1. δ3-MoN: r2SCAN volume 10.0 Å³/atom; vs experiment: volume = 10.01 Å³/atom (diffraction)
2. Ti₄Ta₉V₅Ge₆C₁₂ [P3m1, No. 156]: r2SCAN strain at the best match to 4H-SiC(0001) that keeps its symmetry 1.4 %, strain at the best simple match to 4H-SiC(0001) that keeps its symmetry 1.4 %, strain at the best simple match to 4H-SiC(0001) 1.4 %
3. P6/mmm TiB2(0001) on P63/mmc AlTi4N3(0001): r2SCAN+rVV10 work of separation 8.69 J/m², shortest distance across 2.37 Å, contact potential 1.41 eV
4. ordered Hf₀.₈₇₅Zr₀.₁₂₅O₂ [I4̄m2, No. 119]: r2SCAN net moment 0.00 μB/atom
5. tetragonal TaP(001) on a cubic FeS₂(100) substrate: r2SCAN+rVV10 with HSE06 band edges (remark: this method failed a lab check: a barrier's change between two metals on one substrate) electron barrier 0.466 eV, hole barrier 1.77 eV
6. YHf₂Ga₉ [P4/mmm, No. 123]: r2SCAN work of adhesion to MgO(001) by r2SCAN 0.61 J/m², wetting ratio with MgO(001) by r2SCAN 0.29
7. antifluorite Li₂O(111) grown on layered LiNbO₂(0001): r2SCAN+rVV10 with HSE06 band edges valence offset (film less substrate) -2.50 eV, conduction offset (film less substrate) 1.80 eV
8. trigonal TiSe₂(0001)/rhombohedral Sb(0001): r2SCAN+rVV10 work of separation 0.353 J/m², shortest distance across 3.25 Å, contact potential 1.30 eV
9. hexagonal BeO(0001)A grown on hexagonal LiO(0001): r2SCAN+rVV10 with HSE06 band edges valence offset (film less substrate) -1.87 eV, conduction offset (film less substrate) 3.36 eV
10. Ti6ZnAl [Fm-3m]: r2SCAN largest atomic moment 0.58 μB, magnetisation 0.00 T, size of the spin polarisation at Fermi level 0.00 %, lead of parallel spins over the best other order -12 meV per magnetic atom
11. PrGaSi [P6̄m2, No. 187]: r2SCAN energy of formation -0.78 eV/atom
12. 4H-SiC–a-Al₀.₉Y₀.₁O₁.₅ interface: dielectric-dependent PBE0 (remark: a learned potential made the glass) calculated insulator gap 7.05 eV
13. LaNi on amorphous HfSiO4: r2SCAN with HSE06 band edges (remark: a learned potential made the glass; doubtful) hole barrier 5.07 eV
14. cubic KMgF₃(100)/hexagonal K₃P(0001): r2SCAN+rVV10 work of separation 0.528 J/m², shortest distance across 2.54 Å, interface dipole 0.321 eV
15. bcc K(110)/cubic NaF(100), fit 2: r2SCAN+rVV10 (remark: this method failed a lab check: work of separation) work of separation 0.103 J/m²
16. W(110)/wurtzite-type ZnO(112̄0) interface: r2SCAN+rVV10 (remark: this method failed a lab check: a work of adhesion's change between two substrates) work of separation 2.48 J/m², work of adhesion (at most twice the metal's surface energy) 2.48 J/m², contact angle 112 degrees
17. P21/m ZrS3(001) on I4/mmm Ba2ZrS4(001): r2SCAN+rVV10 with HSE06 band edges valence offset (film less substrate) -1.26 eV, conduction offset (film less substrate) -0.651 eV
18. NH4NaLi2Lu3Be2F17 [R3]: r2SCAN density 4.88 g/cm³, cohesive energy 5.01 eV/atom
19. cubic BaO(100)/hexagonal CuAlO₂(101̄0): r2SCAN+rVV10 work of separation 0.543 J/m², shortest distance across 1.76 Å, interface dipole -1.20 eV
20. PtSTe on MoTe2: HSE06 with r2SCAN's spin-orbit shift calculated lower sheet's gap 1.37 eV, calculated upper sheet's gap 1.23 eV
21. WS₂/WSe₂ van der Waals heterostructure: r2SCAN+rVV10 binding energy 17.7 meV/Å², spacing 3.54 Å, interface dipole 0.0271 eV
22. P213 PtAl(110) on F-43m AlSb(110): r2SCAN+rVV10 with HSE06 band edges (remark: this method failed a lab check: a barrier's change between two metals on one substrate) electron barrier 0.915 eV, hole barrier 0.639 eV
23. Fm-3m LiCl(100) on I-42d CuAlS2(101), fit 2: r2SCAN+rVV10 with HSE06 band edges valence offset (film less substrate) -2.45 eV, conduction offset (film less substrate) 2.31 eV
24. Zr(0001)/ZrO2-ended cubic perovskite-type BaZrO₃(001) interface: r2SCAN+rVV10 (remark: this method failed a lab check: a work of adhesion's change between two substrates) work of separation 1.94 J/m², work of adhesion (at most twice the metal's surface energy) 1.94 J/m², contact angle 90.4 degrees